DFT results

Formula & Space group & System & Theory & Remark & Result & lab value \\
\hline
Ni2Ge & P-62m & - & MACE-MPA-0 (machine-learned potential) & doubtful: it relaxed to a cell whose proportions differ from the given one's by over 8% & Voigt–Reuss–Hill shear modulus 63.09 GPa; Young's modulus E in the Hill approximation 168.9 GPa; c11 274.4 GPa; c12 147.0 GPa; c13 144.1 GPa; c33 188.8 GPa & - \\
Nb1 S3 Se5 W3 & P3m1, No. 156 & +1% isotropic strain within the (0001) plane & rev-vdW-DF2 & - & cell volume per atom 20.2 Å³/atom & - \\
Al3 Ni1 Pt2 & P-4m2, No. 115 & - & LAK & - & cell volume per atom 16.8 Å³/atom & - \\
Ag1 Au3 In2 Sn3 & P3m1, No. 156 & at the lattice parameters of In2CuAu3Sn3 & vdW-DF3-opt2 & - & theoretical Eg 0.00 eV & - \\
KHgCl3 & Pm-3m & - & LDA & - & lowest zone-center optical phonon frequency (negative if imaginary) -52.45 cm^-1 & - \\
O1 Ti3 Zr1 & Pm-3m, No. 221 & - & HSE06 & - & formation energy -1.08 eV atom⁻¹ & - \\
As1 Cu3 S3 Se1 & Aem2, No. 39 & - & PET-OMat-S (machine-learned potential) & - & Voigt–Reuss–Hill shear modulus 28.39 GPa; Young's modulus E in the Hill approximation 75.11 GPa; maximum zone-centre vibrational frequency of the computational cell 309.5 cm^-1; total-energy difference E − E(ordered Cm) 0.362 meV/atom; νH 0.323; longitudinal wave velocity of the polycrystalline aggregate 4.802 km/s & - \\
Ir2 Pu1 Si2 & P4/nmm, No. 129 & - & PBEsol & not the ground state & electronic density of states near the Fermi level (within about 0.2 eV) 2.128 states/eV per atom; spin polarization near the Fermi level 76.89 %; maximum spin magnetic moment on a single atom 4.764 μB & - \\
VCuAl & P4/nmm & -1.5% biaxial strain in the (100) plane & PBEsol & - & cell volume per atom 12.9 Å³/atom & - \\
Ir2 Mn1 Mo1 & P4/mmm, No. 123 & - & PBEsol+SOC & - & electronic density of states near the Fermi level (within about 0.2 eV) 0.589 states/eV per atom; maximum spin magnetic moment on a single atom 1.755 μB; largest single-atom μ_orb (magnitude) 0.035 μB & - \\
PbFCl-type LaSF & - & - & PBEsol & - & a-axis length 4.005 angstrom; cell length c 6.903 angstrom; calculated density 5.698 g/cm³; average nearest-neighbor distance ⟨dNN⟩ 2.671 angstrom; minimum first-shell distance around La 2.557 angstrom; distance from lanthanum to the furthest atom in its first coordination sphere 2.557 angstrom & a = 4.044, c = 7.004 Å (single crystal, single-crystal X-ray diffraction), density = 5.54 g/cm³ (tetragonal PbFCl type, X-ray density) \\
Co6 Mn1 Ti1 & P4/mmm, No. 123 & - & r2SCAN & doubtful & magnetization M 1.50 μB/atom & - \\
hexagonal Mn5Ge3 & - & +2.4% isotropic strain within the (0001) plane & PBEsol & - & magnetization M 1.61 μB/atom & unstrained Mn5Ge3 (Mn5Si3 type, P63/mcm): saturation moment per atom = 1.56 μB \\
Ga2 In5 P1 Sb6 & R3m, No. 160 & - & PBEsol & - & cell volume per atom 31.5 Å³/atom & - \\
Ti3Ni4Ge4 & Immm & +0.5% biaxial strain in the (001) plane & PET-OMat-S (machine-learned potential) & - & cell volume per atom 14.1 Å³/atom & - \\
Au1 Cd1 Pd2 Zn1 & Cmcm, No. 63 & - & PET-OMat-S (machine-learned potential) & - & bulk modulus B 115 GPa & - \\
Mg3Zn5S8 & R3m & - & PBEsol & - & electron band mass 0.19 m_e & - \\
Pt3Rh2Al & Cmmm & on the lattice of Pt3Cu2Al & SevenNet-0 (machine-learned potential) & - & bulk modulus B 284 GPa & - \\
Ni2CrTaO6 & R3 & - & PBEsol & - & magnetization M 0.30 μB/atom & - \\
Ba2 Co1 Cu1 N2 & Pmmm, No. 47 & - & PBEsol & - & electronic density of states near the Fermi level (within about 0.4 eV) 0.581 states/eV per atom; maximum spin magnetic moment on a single atom 0.804 μB & - \\
Bi2 S4 Sr3 Te2 & R-3m, No. 166 & - & HSE06+D3(BJ) & - & c13 32.59 GPa; c33 67.26 GPa; c44 38.96 GPa; νH 0.239 & - \\
Pd2 Si4 Ti1 Zr1 & Pm, No. 6 & - & PBEsol & - & a-axis length 4.842 angstrom; b lattice parameter 3.737 angstrom; cell length c 6.725 angstrom; calculated density 6.335 g/cm³; average nearest-neighbor distance ⟨dNN⟩ 2.474 angstrom; conventional unit-cell parameter β 90.31 ° & - \\
AuRhGeS4 & Imma & - & MACE-MPA-0 (machine-learned potential) & - & bulk modulus B 86 GPa & - \\
Bi2 Cl1 S3 Sc1 Se1 & Cm, No. 8 & - & PET-OMat-S+D3(BJ) (machine-learned potential) & doubtful: it relaxed to a cell whose proportions differ from the given one's by over 8% & cell volume per atom 23.0 Å³/atom & - \\